{"compound": "SnVO4", "space_group": "No. 65", "system": "(1 0 0) slab, top layer O, then SnVO2, from the bulk band edges", "method": "r2SCAN+U", "ionization energy [eV]": 7.64}
{"compound": "C12H10N2O4SZn", "space_group": "No. 15", "system": "(0 0 1) slab, top layer H, then C, from the bulk band edges", "method": "r2SCAN+rVV10", "ionization energy [eV]": 6.01}
{"compound": "Rb2WCl6", "space_group": "No. 12", "system": "(1 1 0) slab, top layer RbCl3, then W, from the bulk band edges", "method": "r2SCAN+U+rVV10", "ionization energy [eV]": 6.03}
{"compound": "Sr2B2O5 (strontium pyroborate)", "space_group": "No. 14", "system": "(0 0 1) slab, top layer O, then O and B, from the bulk band edges", "method": "r²SCAN", "ionization energy [eV]": 5.94}
{"compound": "α-zinc metaphosphate", "space_group": "No. 15", "system": "(1 0 0) slab, top layer a half-occupied layer of Zn, then O, from the bulk band edges", "method": "HSE", "ionization energy [eV]": 8.06}
{"compound": "KAsO3 (potassium metaarsenate)", "space_group": "No. 19", "system": "(0 1 1) slab, top layer KO, then KO and O, from the bulk band edges", "method": "r²SCAN", "ionization energy [eV]": 6.46}
{"compound": "Bi2CuO4 (copper bismuthate)", "space_group": "No. 130", "system": "(1 1 0) slab, top layer a half-occupied layer of Bi, then 2 O, from the bulk band edges", "method": "HSE", "ionization energy [eV]": 4.76}
{"compound": "Na4FeO4", "space_group": "P-1", "system": "(001) surface, ending in Na over O, from the bulk band edges", "method": "r2SCAN+U", "ionization energy [eV]": 3.87}
{"compound": "Al2SbAs", "space_group": "No. 115", "system": "(1 1 2) slab, top layer Al, then AlSbAs, from the bulk band edges", "method": "r2SCAN+rVV10", "ionization energy [eV]": 5.16}
{"compound": "scheelite-type calcium selenate", "system": "(0 0 1) slab, top layer 2 O, then CaSe, from the bulk band edges", "method": "HSE", "ionization energy [eV]": 9.00}
{"compound": "Ru2Ge3", "space_group": "No. 116", "system": "(0 0 1) slab, top layer Ru, then 2 Ge, from the bulk band edges", "method": "r²SCAN", "ionization energy [eV]": 3.94}
{"compound": "monoclinic cesium tin trichloride", "space_group": "No. 14", "system": "(0 1 0) slab, top layer a half-occupied layer of Cs, then SnCl, from the bulk band edges", "measured": "CsSnCl3 (Pm-3m): ionisation energy 6.44 eV (film, UPS aligned with DFT DOS)", "method": "HSE", "ionization energy [eV]": 5.56}